Simulation summary

r2SCAN run on trigonal AuRhSn₂ (space group P3̄m1) finished: V/N = 20.6 A^3/atom
SevenNet-l3i5 (machine-learned potential) run on HfZrN2F2 (space group P-4m2) finished: V/N = 11.5 A^3/atom
PBE run on GaScN2 (space group P3m1) finished: V/N = 13.2 A^3/atom
LDA run on ε-InSe (space group P-6m2) finished: V/N = 28.2 A^3/atom
r2SCAN run on Zn3InScO6 (space group R3m) finished: V/N = 12.6 A^3/atom
PET-MAD-S 1.6 (machine-learned potential) run on orthorhombic Ba₂Cu₃O₇Y, -1% biaxial strain in the (001) plane finished: V/N = 13.1 A^3/atom; vs experimental value: unstrained Ba2Cu3O7Y (Pmmm): volume = 13.24 Å³/atom (diffraction)
MEAM (force field) run on trigonal CSi₇ (space group P3m1), at 3 GPa finished: V/N = 17.0 A^3/atom
PBE+D3(BJ) run on WS2 (space group P63/mmc) finished: V/N = 17.4 A^3/atom; vs experimental value: volume = 17.68 Å³/atom (diffraction)
r2SCAN run on rock-salt NiO (remark: not the ground state) finished: V/N = 9.2 A^3/atom; vs experimental value: volume = 9.12 Å³/atom (diffraction)
rigid-ion Morse (force field) run on monoclinic ordered Ge₀.₅Si₀.₅O₂ (space group P2₁/c), +1.2% biaxial strain in the (010) plane finished: V/N = 9.0 A^3/atom
PBEsol run on monoclinic Al₃GaIn₂N₆ (space group Cm), -0.75% biaxial strain in the (001) plane finished: V/N = 12.0 A^3/atom
PET-OMat-S (machine-learned potential) run on tetragonal As₂Ga₄NP (space group P4̄2m), Imm2 order with 100% unlike pairs finished: V/N = 19.6 A^3/atom